{"compound": "C3H5N9", "space_group": "P-1", "system": "biaxially strained by -3% in the (001) plane", "method": "evGW0@r2SCAN", "calculated smallest direct gap [eV]": 6.922}
{"compound": "C3H3IN2O3", "space_group": "P21/m", "method": "HSE06+D3", "calculated smallest direct gap [eV]": 3.967}
{"compound": "AuAgC4N4", "space_group": "P2/c", "method": "DD-r2SCANH", "calculated smallest direct gap [eV]": 5.463}
{"compound": "MgCdZn2O4", "space_group": "Pmm2", "method": "B3PW91", "calculated smallest direct gap [eV]": 2.603}
{"compound": "GaB4As3PSb", "space_group": "P1", "system": "biaxially strained by +2% in the (100) plane", "method": "PBEsol", "calculated smallest direct gap [eV]": 1.611}
{"compound": "ordered In0.5Al0.5As", "space_group": "P3m1", "system": "biaxially strained by -3% in the (11-20) plane", "method": "HSE06", "calculated smallest direct gap [eV]": 1.521, "energy relative to the unstrained cell [meV/atom]": 19.29, "mean in-plane stress, positive in tension [GPa]": -3.994}
{"compound": "Rb2SrCaAsP", "space_group": "Pm", "method": "HSE06", "calculated smallest direct gap [eV]": 1.990, "hole mass (harmonic mean over directions) [m_e]": 1.093}
{"compound": "LaYTa2O8", "space_group": "I-4", "method": "HSE06", "calculated smallest direct gap [eV]": 6.271}
{"compound": "AsS (arsenic monosulfide)", "space_group": "C2/c", "system": "P = 1.5 GPa", "method": "evGW0@r2SCAN", "calculated smallest direct gap [eV]": 2.158}
{"compound": "NbSeSH", "space_group": "R3m", "method": "DD-r2SCANH", "calculated smallest direct gap [eV]": 2.837}
{"compound": "InBN2", "space_group": "P3m1", "system": "cell parameters taken from GaBN2", "method": "DD-PBE0", "calculated smallest direct gap [eV]": 2.685}
{"compound": "wolframite-type scandium niobate", "method": "GW (G0W0 from r2SCAN)", "calculated smallest direct gap [eV]": 5.310, "measured": "band gap 4.8 eV (monoclinic wolframite-type, powder, UV-vis diffuse reflectance)"}
{"compound": "In2Al4AsPSb4", "space_group": "Cm", "system": "[001]–[010] shear strain: +1.12%", "method": "r2SCAN", "remark": "doubtful: the gap is so narrow that the bands may be crossed or inverted", "calculated smallest direct gap [eV]": 0.098}
{"compound": "LaYAl2O6", "space_group": "Imm2", "system": "P = 3 GPa", "method": "rev-vdW-DF2", "calculated smallest direct gap [eV]": 4.086}
{"compound": "GaAlO3", "space_group": "P2/m", "method": "HSE06", "calculated smallest direct gap [eV]": 4.173, "measured": "GaAlO3 (alloy, R-3c): band gap 6.45 eV (film, XPS energy-loss onset)"}
{"compound": "Ga6AlN2P5", "space_group": "Cm", "method": "HSE06", "calculated smallest direct gap [eV]": 1.781}